Formula; Space group; System; Theory; Remark; Calculated electronic band gap [eV]; experiment
tetragonal ordered Zr0.75Ti0.25O2; P4/mmm; -; HSEsol; -; 2.90; -
cubic LiH (lithium hydride); Fm-3m; -1% biaxial strain in the (001) plane; HSE06@PBE; -; 3.81; -
rhombohedral BaFe2O6Zr; R3; -; HSE; -; 3.39; -
orthorhombic Nb3O8W; Immm; -; GGA-PBEsol; -; 0.00; -
Al5InSe3Te3; -; 2D sheet, +2% biaxial strain in its plane; GGA-PBEsol; -; 1.52; -
PdTe2; P-3m1; -; HSE; -; 0.00; band gap 0 eV (C6, a metal, no gap)
monoclinic ordered Si0.5Sn0.5; Cm; -1% biaxial strain in the (001) plane; GGA-PBE; -; 0.00; -
Cs3CoBr5; I4/mcm; -; TPSS; -; 1.62; -
tetragonal BiScO3 (bismuth scandium oxide); P4mm; at 4 GPa; GGA-PBEsol; -; 1.27; -
rhombohedral Cl4CsLa; R-3m; at 6 GPa; rSCAN; -; 4.98; -
Mo3CrN4; P-6m2; -0.8% biaxial strain in the (0001) plane; GGA-PBEsol; -; 0.00; -
orthorhombic ordered Sn0.5Ge0.5O2; Cmmm; -; GW (G0W0@PBE); -; 2.70; -
monoclinic Al8As10GaIn; Cm; -; HSE06@PBE; -; 1.95; -
CdSnZn2O4; Imm2; at 5 GPa; PBEsol+D3; -; 0.00; -
monoclinic AlIn3N3P; Pm; -; GGA-PBEsol; -; 0.00; -
CdI2-type iron dibromide; -; +2% uniaxial strain along [11-20]; DFT-LDA; -; 0.00; -
monoclinic Al2GaInN4; Cm; -2% biaxial strain in the (001) plane; PBEsol+D3; -; 1.74; -
rhombohedral ordered Ga0.5Al0.5Sb; R3m; -; r²SCAN; -; 0.71; -
monoclinic N8NbZr7; C2/m; on the lattice of Ti7NbN8; GGA-PBE; -; 0.00; -
monoclinic HfO6Si2; C2; +1.6% biaxial strain in the (001) plane; GGA-PBEsol; -; 4.92; -
trigonal Cd3HgS2Se2; P3m1; -1% biaxial strain in the (0001) plane; GGA-PBEsol; -; 0.17; -
1T-tantalum(IV) selenide; P-3m1; -1% biaxial strain in the (0001) plane; optB88-vdW; -; 0.00; unstrained TaSe2 (P63/mmc): band gap 0 eV (a metal, no gap)
monoclinic AlGa2N4Sc; Pm; +3.6% shear strain between [001] and [100]; GGA-PBEsol; -; 2.68; -
tetragonal O6Sr2TiZr; P4/mmm; -; PBE0; -; 4.68; -
rhombohedral S8Sn3Ti; R-3m; +2% uniaxial strain along [1-100], other dimensions held; HSE; -; 1.35; -
tetragonal SnO2 (tin(IV) oxide); P4_2/nmc; -; r²SCAN; -; 1.67; SnO2 (tetragonal, P42/mnm): band gap 3.6 eV
SbInSe2Te; R3m; -; HSE03; doubtful: the step to a band edge, which was taken from another method's bands, may not hold here; 0.32; -
rhombohedral Fe2InO4; R-3m; spins ferromagnetic; rSCAN; -; 0.00; -
tetragonal ordered Sr0.5Ba0.5F2; P4/mmm; -; GGA-PBEsol; -; 6.31; -
trigonal ClCuPSb; P3m1; -; GW (G0W0@PBE); doubtful: the step to a band edge, which was taken from another method's bands, may not hold here; 0.66; -
monoclinic Cr2F5 (dichromium pentafluoride); C2/c; -; GGA-PBEsol; -; 0.21; -
rhombohedral ordered In0.5Al0.5N; R3m; -; TPSS; -; 0.67; In0.5Al0.5N (alloy, wurtzite, P63mc): optical gap 2.56 eV (film, sputtered on sapphire, degenerate n-type 10^20-10^21 cm-3, Burstein-Moss shifted)